We ran vdW-DF-C09 on ordered RuCl1.5Br1.5 (Amm2, orthorhombic) (+2% uniaxial strain along [100]) and found that its mean atomic volume is 22.7 Å^3/atom.
We ran PET-OMAD-S (machine-learned potential) on ordered TiSi0.5Ge0.5 (Pmmm, orthorhombic) and found that its mean atomic volume is 14.8 Å^3/atom.
We ran DFT (r2SCAN) on Rh1 Ru1 (C2, monoclinic) (+0.5% biaxial strain in the (010) plane) and found that its mean atomic volume is 13.7 Å^3/atom.
When froodite (Bi2Pd) (started as P-1) is calculated with r2SCAN+D3(BJ), the mean atomic volume is 25.0 Å^3/atom. In the lab, it shows a volume of 24.95 Å³/atom (diffraction).
We ran DFT-PBE on TiVO3 (R-3) (+2% biaxial strain in the (0001) plane) (remark: not the ground state) and found that its mean atomic volume is 10.5 Å^3/atom.
We ran PET-MAD-S 1.6 (machine-learned potential) on As1 Cd3 Sb1 (Cmme, orthorhombic) and found that its mean atomic volume is 27.9 Å^3/atom.
We ran DFT-PBEsol on Cs4HfSnCl12 (R-3m) (+3% biaxial strain in the (10-10) plane) and found that its mean atomic volume is 31.9 Å^3/atom.
We ran DFT-PBE on TmFe6Al6 (Immm) and found that its mean atomic volume is 14.0 Å^3/atom.
We ran PBE+D3(BJ) on Zn2NCl (P3m1) and found that its mean atomic volume is 16.6 Å^3/atom.
We ran DFT-PBE on InP (indium(III) phosphide) and found that its mean atomic volume is 26.3 Å^3/atom. Experiment gives InP (F-43m) a volume of 25.41 Å³/atom (diffraction).
We ran DFT-PBE on In5GaSb6 (P3m1) and found that its mean atomic volume is 35.5 Å^3/atom.
When CdZn2Te3 (P3m1) is calculated with DFT (r2SCAN), the mean atomic volume is 30.5 Å^3/atom.
When CdI2-type palladium ditelluride (at 4 GPa) is calculated with DFT-PBEsol, the mean atomic volume is 23.1 Å^3/atom. In experiments on PdTe2 (P-3m1) at ambient pressure, the volume is 23.90 Å³/atom (113 K, diffraction).
We ran MACE-MPA-0+D3(BJ) (machine-learned potential) on Ba3 O9 Ti2 Zr1 (Amm2, orthorhombic) and found that its mean atomic volume is 14.0 Å^3/atom.
We ran PET-OMAD-S (machine-learned potential) on In6 P5 Sb1 (Cm, monoclinic) (+0.5% uniaxial strain along [100]) and found that its mean atomic volume is 26.8 Å^3/atom.
When alpha-Ga2O3 (R-3c) is calculated with DFT-PBEsol, the mean atomic volume is 9.7 Å^3/atom. As measured, Ga2O3 (C2/m) has a volume of 10.44 Å³/atom (273 K, diffraction).
When ordered Cs0.5Rb0.5SnBr3 (P4/mmm, tetragonal) is calculated with DFT-PBE, the mean atomic volume is 40.9 Å^3/atom.
We ran PBEsol+D3(BJ) on ordered CaCl1.5Br0.5 (P-6m2, hexagonal) and found that its mean atomic volume is 33.3 Å^3/atom.
We ran PBE+D3(BJ) on S3 Se1 Sn1 Ti1 (P3m1, trigonal) and found that its mean atomic volume is 21.1 Å^3/atom.
When Co4 Ga1 Ge3 (R3, rhombohedral) (+2% biaxial strain in the (11-20) plane) is calculated with DFT-PBEsol, the mean atomic volume is 12.3 Å^3/atom.
When ferroelectric LN is calculated with DFT-PBE, the mean atomic volume is 10.9 Å^3/atom. When it is measured, the volume is 10.62 Å³/atom (293 K, diffraction).
We ran PET-OMAD-S+D3(BJ) (machine-learned potential) on ZnGeN2 (zinc germanium nitride) (R-3m, rhombohedral) and found that its mean atomic volume is 9.3 Å^3/atom. Experiment gives ZnGeN2 (Pna21) a volume of 11.40 Å³/atom (diffraction).
We ran r2SCAN+rVV10 on Na9 Pb4 (Cmcm, orthorhombic) and found that its mean atomic volume is 28.6 Å^3/atom.
We ran DFT (LDA) on ordered InSe0.5S0.5 (R3m, rhombohedral) (+0.75% uniaxial strain along [0001]) and found that its mean atomic volume is 26.3 Å^3/atom.